First-principles data

DFT-PBE gives TaZrV2Si4 in Pmm2 (remark: doubtful: it includes the strain energy of another functional's geometry) a ΔE_f of -0.31 eV atom⁻¹. DFT-r2SCAN gives hcp Mg in P63/mmc (+3% biaxial strain in the (10-10) plane) a V/N of 23.3 Å3/atom. Measurements on unstrained Mg (P63/mmc) find a volume of 23.24 Å³/atom (diffraction). DFT-PBE gives SmCo₄B (samarium cobalt boride) in P6/mmm a V/N of 12.6 Å3/atom. DFT-r2SCAN gives Ag₄CoNi₃O₈ (silver cobalt nickel oxide) in C2/m a magnetic moment of 0.06 Bohr magnetons per atom.